Formula	Symmetry	Method	Rigidity modulus [GPa]	Modulus of elasticity [GPa]	lab value
tetragonal LaCr₂Si₂C	P4/mmm	r2SCAN	101	246	-
orthorhombic AcPt₂In₄	Pnma	r2SCAN	34	90	-
wurtzite-derived Mg₂PN₃	-	r2SCAN+rVV10	94	237	-
cubic ordered Cd₀.₂₅Zn₀.₇₅S	P-43m	r2SCAN	29	77	-
cubic aluminum	Fm-3m	r2SCAN	43	113	shear modulus = 27 GPa (291 K), Young's modulus = 70 GPa (fcc)
monoclinic Sr₄LaTi₅O₁₅	C2/m	r2SCAN+rVV10	119	296	-
tetragonal SbTe₃	P4/mmm	r2SCAN+rVV10	11	30	-
Hf2ZnN	Cmcm	r2SCAN	107	265	-
rhombohedral lanthanum oxyfluoride	-	r2SCAN	54	140	-
orthorhombic La₂Pt₃Ge	Pmm2	r2SCAN	18	50	-
Cu3AsSe2S2	C2	r2SCAN	30	80	-
cubic hafnium pyrovanadate	Pa-3	r2SCAN+U	34	89	HfV2O7 (Pa-3): Young's modulus = 73 GPa (film, nanoindentation)
orthorhombic BaSrDy₄O₈	Pmc2₁	r2SCAN	66	170	-
rhombohedral ScInTe₂	R-3m	r2SCAN	23	56	-
monoclinic GdBi₃Fe₄O₁₂	Pm	r2SCAN	74	195	-
monoclinic BaGa₄O₇	C2/c	r2SCAN	37	99	-
tetragonal Na₂HgO₂	I4/mmm	r2SCAN	25	64	-
rhombohedral Ti₄MoC₄N	R-3m	r2SCAN	208	503	-
Rb3Au3As2	R-3m	r2SCAN+rVV10	10	27	-
hexagonal CsLa₃Te₄	P6₃/mmc	r2SCAN+rVV10	18	47	-
cubic ordered InSb₀.₁₂₅As₀.₈₇₅	F-43m	r2SCAN	27	71	-
rhombohedral Tl₂Ni₃F₈	R-3m	r2SCAN+U	14	36	-
tetragonal HgIn₂GeAs₄	I-42m	r2SCAN+rVV10	29	76	-
CaTi2SnO6	Amm2	r2SCAN	53	134	-
monoclinic HfTi₅C₅	C2/m	r2SCAN	163	393	-
hexagonal RbMg(CO₃)F	P-62m	r2SCAN	31	82	-
tetragonal AgHg₂InTe₄	I-42m	r2SCAN+rVV10	13	36	-
monoclinic LiBaBO₃	P2₁/c	r2SCAN	35	91	-
monoclinic Mg₂Ru₃O₈	C2/m	r2SCAN	45	123	-
tetragonal Pd₅TlP	P4/mmm	r2SCAN	53	144	-
tetragonal TaAu₄	I4/m	r2SCAN	25	72	-
tetragonal Co₉Si₄B₂	I-42m	r2SCAN	121	310	-